BLYP gives TiPt2NiSi4 [Pm] (+2.25% uniaxial strain along [010]) a density of states within about 0.2 eV of the Fermi level of 0.554 states/eV per atom.
DFT-PBE gives Pd2MnSb [Fm-3m] (fixed MnNi2Sb cell) a density of states within about 0.2 eV of the Fermi level of 0.440 states/eV per atom, a mean Fermi velocity of 5.704 10⁵ m/s, a spin polarisation near the Fermi level of -10.35 % and a largest spin moment on one atom of 3.504 μB.
DFT (LDA) predicts that antiperovskite Co3ZnC has a density of states within about 0.2 eV of the Fermi level of 0.870 states/eV per atom, a spin polarisation near the Fermi level of -30.27 % and a largest spin moment on one atom of 0.251 μB.
WC predicts that V2CO [R-3m] has a density of states within about 0.2 eV of the Fermi level of 0.531 states/eV per atom and a mean Fermi velocity of 4.014 10⁵ m/s.
DFT (r2SCAN) predicts that PdPt2IrSi4 [Pm] ((001) biaxial strain, ε = -1%) has a density of states within about 0.2 eV of the Fermi level of 0.223 states/eV per atom, an energy relative to the unstrained cell of 3.022 meV/atom and a mean in-plane stress, positive in tension of -3.343 GPa.
PBE+D3(BJ) gives AlB3N3Sb [Pmm2] (remark: doubtful) a density of states within about 0.2 eV of the Fermi level of 0.201 states/eV per atom.
DFT (r2SCAN) gives AlCuAg2 [Pmm2] a density of states within about 0.2 eV of the Fermi level of 0.305 states/eV per atom.
DFT (LDA) predicts that Sn2Ag3Ni3 [P-4m2] ((110) biaxial strain, ε = -3%) has a density of states within about 0.2 eV of the Fermi level of 0.496 states/eV per atom, an energy relative to the unstrained cell of 5.263 meV/atom and a mean in-plane stress, positive in tension of -1.589 GPa.
rVV10 predicts that ZrTaS4 [P-6m2] (fixed TaMoS4 cell) has a density of states within about 0.2 eV of the Fermi level of 0.405 states/eV per atom.
RPBE+SOC gives CaBe2Ge2-type Pt2SrAs2 (remark: doubtful: the k-mesh, or the interpolation on it, may be too coarse) a density of states within about 0.2 eV of the Fermi level of 0.579 states/eV per atom.
DFT-PBE predicts that NiAl [R-3m] (+1.5% biaxial strain in the (0001) plane) has a density of states within about 0.2 eV of the Fermi level of 0.408 states/eV per atom, a mean Fermi velocity of 6.322 10⁵ m/s, an energy relative to the unstrained cell of 5.212 meV/atom and a mean in-plane stress, positive in tension of 4.190 GPa.
DFT (LDA) gives a 2D slab of SnHfZr2Te8 (+1.6% in-plane biaxial strain) a density of states within about 0.2 eV of the Fermi level of 0.345 states/eV per atom.
r2SCAN+rVV10 gives Al2Ru4NbTi [R-3m] a density of states within about 0.2 eV of the Fermi level of 0.540 states/eV per atom.
WC gives MoNb2N3 [P-6m2] (fixed W2MoN3 cell) a density of states within about 0.2 eV of the Fermi level of 0.354 states/eV per atom.
DFT-PBE predicts that MgSiNi3 [Pm-3m] has a density of states within about 0.2 eV of the Fermi level of 0.605 states/eV per atom, an elastic constant C11 of 270.4 GPa, an elastic constant C12 of 20.96 GPa, an elastic constant C44 of -6.05 GPa, a Drude plasma energy (mean over directions) of 3.687 eV and a resistivity times mean free path, ρλ (mean over directions) of 15.01 10⁻¹⁶ Ω m².
DFT-PBE predicts that Pd2SrAs2 [P4/nmm] has a density of states within about 0.2 eV of the Fermi level of 0.525 states/eV per atom.
DFT-PBE predicts that chromium monoboride [Pnma] has a density of states within about 0.2 eV of the Fermi level of 0.820 states/eV per atom.
DFT (LDA) predicts that ScAuNI [R3m] (fixed AuGaNI cell) (remark: doubtful: it relaxed to a cell whose proportions differ from the given one's by over 8%) has a density of states within about 0.2 eV of the Fermi level of 0.716 states/eV per atom and a mean Fermi velocity of 3.465 10⁵ m/s.
DFT (LDA) gives Os2ReYSi2 [Cmmm] (at 3 GPa) a density of states within about 0.2 eV of the Fermi level of 0.710 states/eV per atom.
SCAN predicts that Ni2CoPt3Fe2 [Pmm2] has a density of states within about 0.2 eV of the Fermi level of 0.407 states/eV per atom, a spin polarisation near the Fermi level of -25.05 % and a largest spin moment on one atom of 3.349 μB.
DFT (r2SCAN) predicts that ordered Ni3Ge0.5Si0.5 [P4/mmm] ((001) biaxial strain, ε = -3%) (remark: doubtful) has a density of states within about 0.2 eV of the Fermi level of 0.445 states/eV per atom.
rev-vdW-DF2 gives WNbSe2Te2 [P3m1] ((0001) biaxial strain, ε = -3%) a density of states within about 0.2 eV of the Fermi level of 0.717 states/eV per atom, an energy relative to the unstrained cell of 24.99 meV/atom and a mean in-plane stress, positive in tension of -5.473 GPa.
vdW-DF-cx gives Sn [P63/mmc] (+0.8% biaxial strain in the (11-20) plane) a density of states within about 0.2 eV of the Fermi level of 0.043 states/eV per atom, an energy relative to the unstrained cell of 1.116 meV/atom and a mean in-plane stress, positive in tension of 0.598 GPa.
DFT (LDA) predicts that calcite-type FeBO3 [R-3c] (no spin) has a density of states within about 0.2 eV of the Fermi level of 0.902 states/eV per atom.
r2SCAN+D4 gives CdSe [Fm-3m] (remark: doubtful) a density of states within about 0.2 eV of the Fermi level of 0.062 states/eV per atom.
DFT-PBE gives RhIr [P4/mmm] ((001) biaxial strain, ε = -2.25%) a density of states within about 0.2 eV of the Fermi level of 1.129 states/eV per atom, a mean Fermi velocity of 6.001 10⁵ m/s, an energy relative to the unstrained cell of 26.89 meV/atom and a mean in-plane stress, positive in tension of -13.76 GPa.
TPSS gives Nb2ScKO6 [P4/mmm] a density of states within about 0.2 eV of the Fermi level of 0.491 states/eV per atom.
DFT-PBEsol gives ε-elemental iron a density of states within about 0.2 eV of the Fermi level of 1.175 states/eV per atom and a mean Fermi velocity of 3.710 10⁵ m/s.
DFT (r2SCAN) gives MoTiN2 [R-3m] (at 3 GPa) a density of states within about 0.2 eV of the Fermi level of 0.504 states/eV per atom and a mean Fermi velocity of 5.562 10⁵ m/s.
DFT (LDA) predicts that ordered CdS0.5Se0.5 [P4/mmm] (at 8 GPa) has a density of states within about 0.2 eV of the Fermi level of 0.154 states/eV per atom and a mean Fermi velocity of 4.213 10⁵ m/s.
DFT-PBE predicts that bismuth iron oxide [R3c] (remark: not the ground state) has a density of states within about 0.2 eV of the Fermi level of 0.588 states/eV per atom, a spin polarisation near the Fermi level of -56.72 % and a largest spin moment on one atom of 2.733 μB. As measured, it has an ordered moment of 4.11 μB (rhombohedrally distorted perovskite, single crystal, for Fe).
optB86b-vdW gives SnHfTe3S [Pm] (applied [010]–[100] shear of +4.5%) (remark: doubtful) a density of states within about 0.2 eV of the Fermi level of 0.224 states/eV per atom.